Computed values

DFT (r2SCAN) run on HgP2 [I4122] finished: atomic volume = 23 Å³/atom
DFT (r2SCAN) run on Ga2AlAsSb2 [#156] finished: atomic volume = 27 Å³/atom
OFR2 run on Ca2SbAu [I4/mmm] finished: atomic volume = 25 Å³/atom
PET-OMat-S (machine-learned potential) run on AgInC4N4 [#215] finished: atomic volume = 26 Å³/atom
DFT (PBEsol) run on Na2SnTeO6 [#148] finished: atomic volume = 12 Å³/atom [experiment: Na2SnTeO6 (P21/c): volume = 11.35 Å³/atom (diffraction)]
GFN1-xTB (tight binding) run on Nb3MoS8 [#160], +3% biaxial strain in the (0001) plane finished: atomic volume = 17 Å³/atom
GFN1-xTB (tight binding) run on ordered InP0.75As0.25 [#156] finished: atomic volume = 27 Å³/atom
DFT (PBEsol) run on Ga5AlSb6 [#21] finished: atomic volume = 29 Å³/atom
optPBE-vdW run on GeSc4STe6 [#164] finished: atomic volume = 29 Å³/atom
PET-OMAD-S (machine-learned potential) run on Sc3N2 [P-3m1] finished: atomic volume = 14 Å³/atom
CHGNet 0.3.0 (machine-learned potential) run on AuIn2 [Fm-3m], +1.5% uniaxial strain along [110] finished: atomic volume = 25 Å³/atom [experiment: unstrained AuIn2 (Fm-3m): volume = 22.91 Å³/atom (diffraction)]
DFT (r2SCAN) run on CuTlSSe [I212121] finished: atomic volume = 24 Å³/atom
DFT-LDA run on CdBe4S2Se3 [Imm2], +1.5% uniaxial strain along [010] finished: atomic volume = 17 Å³/atom
r²SCAN+SOC run on Ca6PtAg [#38] finished: atomic volume = 32 Å³/atom
DFT (r2SCAN) run on rock-salt SrO [Fm-3m] finished: atomic volume = 17 Å³/atom [experiment: volume = 17.01 Å³/atom (diffraction)]
DFT (r2SCAN) run on BeZnGe2N4 [#82], at 4.5 GPa finished: atomic volume = 10 Å³/atom